compound; space group; case; method; calculated smallest direct gap [eV]; observed
wurtzite MgO; P63mc; +1.5% biaxial strain in the (11-20) plane; PBE; 3.475; unstrained MgO (Fm-3m): band gap 7.8 eV
PbSnTe2; P4/mmm; +2.4% uniaxial strain along [001]; r2SCAN; 0.243; -
Ba3O9Ti2Zr; Pmm2; at 4 GPa; r2SCAN; 2.955; -
I6PbSrTl2; C2/m; -; PBE; 2.475; -
SnGeSeTe; Pm; at 1.5 GPa; TASK; 0.886; -
BaCd2CSe; P3m1; -1% biaxial strain in the (0001) plane; r2SCAN; 0.219; -
GaInO3; R3c; -; HSEsol; 3.096; GaInO3 (β-Ga2O3 type, C2/m): band gap 3.3 eV (approximate)
rubidium fluoride; Fm-3m; -; GW (G0W0 from PBE); 9.496; band gap 10.3 eV (NaCl structure)